First-principles data

AgSeO3, neutral V_Se defect in a sheet, 20-atom cell, from the pure elements
functional: TM
remark: doubtful: it includes the strain energy of another functional's geometry
E_form: 4.4 eV

wurtzite CdTe
functional: HSE06+SOC
calculated maximum bandgap in the neighbourhood of the Fermi energy: 1.324 eV
calculated energy gap between occupied and unoccupied states: 1.324 eV
lab value: CdTe (wurtzite, P63mc): band gap 1.53 eV (nanostructure, micro-photoluminescence)

V2CdBr6, sheet
functional: DFT (PBEsol)
largest local spin magnetic moment μ_spin: 2.615 μB

Sr2AgGeSi2 [Fmmm], neutral V_Sr defect (next to 2 Ag, 2 Ge and 8 Si), 24-atom cell, from the pure elements
functional: MACE-MPA-0 (machine-learned potential)
E_form: 3.0 eV

Pb4SnS4Se [Imm2], (010) face, 5.9 Å film
functional: PET-OMat-S (machine-learned potential)
surface energy: 0.1 J/m^2

ZrW2O8 [Pmn2_1], neutral W_Zr defect, 44-atom cell, from the pure elements
functional: MS-PBEl
remark: doubtful: it includes the strain energy of another functional's geometry
E_form: 6.2 eV

ordered HfSe1.5Te0.5 [P3m1], P_Te defect (site 1 of 2), 1 in 8
functional: r2SCAN+D3(BJ)
D(E) averaged from about 0.4 eV below to about 0.4 eV above EF: 0.126 states/eV per atom

Ti6N5 [C2/m], neutral V_N defect (site 1 of 3), 33-atom cell, N-rich
functional: PET-OMat-S (machine-learned potential)
E_form: 3.4 eV

BiInSb2Te6, sheet
functional: hybrid DFT (HSE06)
remark: doubtful
electron affinity: 4.7 eV

BaZn2Sb2 [P-3m1]
functional: DFT (r2SCAN)
enthalpy of formation: -0.6 eV/atom

NiB2SiO6 [R-3], Bi_Ni defect, 1 in 7
functional: r2SCAN+rVV10
ΔE_sub: 3.3 eV

Sr2Ca3Ir2 [P-1]
functional: SOGGA11
D(E) averaged from about 0.4 eV below to about 0.4 eV above EF: 0.495 states/eV per atom